First-principles data

We ran BEEF-vdW on ZrRhPdPt (Pmmm) and found that its lowest q = 0 optical phonon frequency ν_opt (minus sign if imaginary) is 119.3 cm^-1.
We ran MS-PBEl on hexagonal boron monoarsenide (P63/mmc, No. 194) and found that its density of states within about 0.2 eV of the Fermi energy is 0.307 states/eV per atom, its average band velocity magnitude at EF is 11.70 10⁵ m/s and its energy relative to zinc blende is 1064 meV/atom.
We ran PBEsol+DMFT on rhombohedral Cu3Mg2S4Te (R3m, No. 160) and found that its largest screened d-shell local moment in the paramagnetic phase is 0.038 Bohr magnetons, its largest unscreened (instantaneous) d-shell local moment is 0.537 Bohr magnetons and its QP mass enhancement is 1.030.
We ran r²SCANh on tetragonal AuBiO4 (I-4, No. 82) and found that its calculated band-gap energy is 1.51 eV.
When rhombohedral Ga2MgTe4 (R-3m, No. 166) is calculated with TM, the calculated Eg^dir is 0.185 eV.
When rhombohedral potassium hexafluorotantalate(V) (R-3m, No. 166) is calculated with HSE06, the calculated band-gap energy is 8.25 eV.
We ran r2SCAN on orthorhombic C3HfMoTi (Imm2, No. 44) and found that its E_f is -0.73 eV atom⁻¹.
We ran PBEsol on MgSc2ZrN4 (I-42m) and found that its lowest q = 0 optical phonon frequency ν_opt (minus sign if imaginary) is 217.3 cm^-1, its average ε∞ is 6.571, its zero-frequency electronic refractive index (directional average) is 2.563 and its Δn (ne − no) is 0.055.
We ran HSE06 on tetragonal Cl2Cs2F4S (I4/m, No. 87) (constrained to the Cs2SeF4Cl2 lattice) and found that its calculated band-gap energy is 3.08 eV.
We ran r²SCAN+rVV10 on C15 NbCr2 (Fd-3m) and found that its density of states within about 0.2 eV of the Fermi energy is 0.988 states/eV per atom.
When orthorhombic Al2Co9Ga (Immm, No. 71) is calculated with rev-vdW-DF2, the density of states within about 0.4 eV of the Fermi energy is 1.204 states/eV per atom, the near-EF spin polarization is -63.30 % and the largest atomic spin magnetic moment is 1.623 Bohr magnetons.
We ran PET-OMat-S (machine-learned potential) on tetragonal GaNiPd (P4/nmm, No. 129) and found that its Hill-averaged shear modulus GH is 36.49 GPa, its Young's modulus (Voigt–Reuss–Hill average) is 101.2 GPa, its second-order elastic constant C11 is 169.6 GPa, its second-order elastic constant C12 is 144.7 GPa, its second-order elastic constant C13 is 122.5 GPa and its second-order elastic constant C33 is 221.9 GPa.
When YZrF6 (Fm-3m) (+1.5% uniaxial strain along [110], other dimensions held) is calculated with r2SCAN (remark: without LO-TO splitting), the highest-frequency Γ mode without LO–TO splitting is 518 cm^-1.
When triclinic AgHgNaSeSiTe3 (P1, No. 1) is calculated with HSE06 (remark: doubtful), the harmonic mean of the directional hole effective masses is 0.729 m₀.
We ran r²SCAN+rVV10 on tetragonal AuV (P4/nmm, No. 129) (constrained to the TiAu lattice) and found that its magnetization M is 0.52 μ_B/atom.
When orthorhombic As3Ga4N (Amm2, No. 38) (constrained to the Al4NAs3 lattice) is calculated with PBEsol (remark: without LO-TO splitting), the highest-frequency Γ mode without LO–TO splitting is 491 cm^-1.
Experimentally, FePt (P4/mmm) has a volume of 13.80 Å³/atom (diffraction). We ran r²SCAN+rVV10 on L10 FePt (P4/mmm) and found that its V/N is 13.8 Å³ per atom.
When trigonal As2Ga3N (P3m1, No. 156) (+1.2% equibiaxial strain in (10-10)) is calculated with PBEsol, the V/N is 19.0 Å³ per atom.
When cubic FeMn2Si (F-43m, No. 216) is calculated with PBEsol (remark: not the ground state; doubtful), the bulk modulus B is 256 GPa.
When orthorhombic AsNa2O8PSr2 (Amm2, No. 38) is calculated with DD-RSH-CAM+SOC, the calculated band-gap energy is 8.20 eV.
We ran PBEsol on GaAlAsN (P3m1) and found that its transverse elastic wave velocity in the polycrystal is 2.758 km/s and its Debye temperature ΘD from the average sound velocity is 362.0 K.
When tetragonal AgIn5Y (P4/mmm, No. 123) is calculated with PET-OMAD-S (machine-learned potential), the V/N is 23.8 Å³ per atom.
We ran LDA on trigonal Cl2SZn2 (P-3m1, No. 164) and found that its harmonic mean of the directional hole effective masses is 0.557 m₀.
We ran HSEsol on monoclinic Hf3Pt2 (C2/m, No. 12) and found that its calculated band-gap energy is 0.00 eV.
We ran PBEsol+U on HfZr3O8 (C222) (remark: doubtful) and found that its harmonic mean of the directional hole effective masses is 1.163 m₀.
We ran r2SCAN on BaAlSnH (P3m1) and found that its E_f is -0.62 eV atom⁻¹.
When Sc3LiAl2 (P4/mmm) is calculated with LDA, the V/N is 18.7 Å³ per atom.
We ran SevenNet-l3i5 (machine-learned potential) on orthorhombic PtRb2Se2 (Immm, No. 71) and found that its V/N is 30.6 Å³ per atom.
We ran HSE06 on rhombohedral MgN2Ti (R-3m, No. 166) (+3% equibiaxial strain in (0001)) and found that its calculated Eg^dir is 2.501 eV, its strain-induced change in total energy is 29.39 meV/atom and its average of the two in-plane principal stresses (tension taken as positive) is 16.05 GPa.
When trigonal AlInN2 (P3m1, No. 156) (uniaxial strain ∥ [0001]: -1.5%) is calculated with PBEsol on HSE06 bands with spin–orbit coupling, the spherically averaged electron mobility μn (300 K) is 770.8 cm²/(V s), the μn (∥ stress, 300 K) is 663.4 cm²/(V s), the μn (⊥ stress, avg., 300 K) is 824.5 cm²/(V s), the Tr(μh)/3 at room temperature is 31.39 cm²/(V s), the μh along the stress axis at room temperature is 0.599 cm²/(V s) and the average hole mobility perpendicular to the stress at room temperature is 46.79 cm²/(V s).
We ran rVV10 on 2H-vanadium(IV) telluride and found that its magnetization M is 0.31 μ_B/atom.
When zincblende GeSi (F-43m, No. 216) is calculated with LDA, the V/N is 20.9 Å³ per atom.